According to r2SCAN+D3(BJ), NbSnSe4 (C2/m) has a mean distance from the Se site to its 3 nearest neighbours of 2.672 Å.
According to LDA, Au2SnSb2 (R-3m) (-3% biaxial strain in the (0001) plane) has a density of states within about 0.2 eV of the Fermi level of 0.463 states/eV per atom, an energy relative to the unstrained cell of 6.177 meV/atom and a mean in-plane stress, positive in tension of -1.503 GPa.
At the PBE0 level, rocksalt BaO shows a volume of 21.1 Å³ per atom.
At the SevenNet-l3i5 (machine-learned potential) level, Cd2Y4Au4ZnAgIn6 (Imm2) shows a formation energy of -0.48 eV per atom.
According to r2SCAN+rVV10, Au2CuIn4 (R-3m) (on the lattice of Au2CuSn4) has a density of states within about 0.2 eV of the Fermi level of 0.375 states/eV per atom.
At the PBEsol level, C4H6O2S2 (P-1) (remark: doubtful) shows a mean electron effective mass of 3.55 electron masses.
According to HSE06, V2WSi6 (C222) (-1% uniaxial strain along [001]) has a density of states within about 0.2 eV of the Fermi level of 0.237 states/eV per atom, an energy relative to the unstrained cell of 1.842 meV/atom and a uniaxial stress, positive in tension of -4.894 GPa.
At the LDA (VWN) level, PtNi3 (I4/mmm) (spins ferromagnetic) shows a density of states within about 0.4 eV of the Fermi level of 1.576 states/eV per atom, a spin polarisation near the Fermi level of -46.17 % and a largest spin moment on one atom of 0.667 μB.
At the LDA level, Nb2Ir2GaBi (I-42d) shows a volume of 19.1 Å³ per atom.
According to CAM-B3LYP, Cs2TlI3 (Immm) has a theoretical band gap of 6.91 eV.
According to rev-vdW-DF2, HRhS2 (Pmn21) (+0.8% biaxial strain in the (010) plane) has an energy relative to the unstrained cell of 1.065 meV/atom and a mean in-plane stress, positive in tension of 1.345 GPa.
At the rVV10 level, C10H8N2O2Te (P-1) (remark: without LO-TO splitting) shows a highest zone-center phonon frequency of 3114 cm⁻¹.
According to r2SCAN, Lu2Si2O7 (C2/m) has a volume of 12.5 Å³ per atom. In the lab, it shows a volume of 12.51 Å³/atom (293 K, diffraction).
At the HSE06 level, In2Ga3P4Sb (Cm) (-2.4% uniaxial strain along [010]) shows a theoretical band gap of 1.35 eV.
At the PET-OMat-S (machine-learned potential) level, La4NiO8 (Cmmm) shows a volume of 14.0 Å³ per atom.
At the r2SCAN-L level, Hg8SeS3Te4 (C2) (remark: doubtful: it includes the strain energy of another functional's geometry) shows a formation energy of -0.13 eV per atom.
According to HSE06, GaAlNSb (Pmc2_1) has a density of states within about 0.4 eV of the Fermi level of 0.139 states/eV per atom.
According to LDA+SOC, NiAs-type AlAs (P63/mmc) (+2% uniaxial strain along [0001], other dimensions held) has a density of states within about 0.2 eV of the Fermi level of 0.230 states/eV per atom and a mean Fermi velocity of 6.131 10⁵ m/s.
According to HSE06, NiAs-type MoN (P63/mmc) (at 1.5 GPa) has a density of states within about 0.2 eV of the Fermi level of 0.347 states/eV per atom and a mean Fermi velocity of 9.108 10⁵ m/s.
According to r2SCAN, Zn2PN3 (Cmce) has an onset of strong absorption (10 per μm) of 3.911 eV, a reflectance at 589 nm of 18.58 %, a refractive index at 589 nm of 2.515, an extinction coefficient at 589 nm of 0.000, a refractive index at 193 nm of 2.660 and an extinction coefficient at 193 nm of 1.203.
According to r2SCAN, LuTi3N4 (P6_3/mmc) has a volume of 10.3 Å³ per atom.
At the WC level, Cs2CdSbH (P21/m) (on the lattice of Cs2CdAsH) shows a theoretical smallest direct gap of 1.123 eV.
According to PET-OMAD-S (machine-learned potential), RbBrCl2 (R-3m) (-1% biaxial strain in the (0001) plane) has a volume of 29.3 Å³ per atom.
At the HSE06 level, CsBr (Pm-3m) (on the lattice of TlBr) shows a mean electron effective mass of 0.46 electron masses.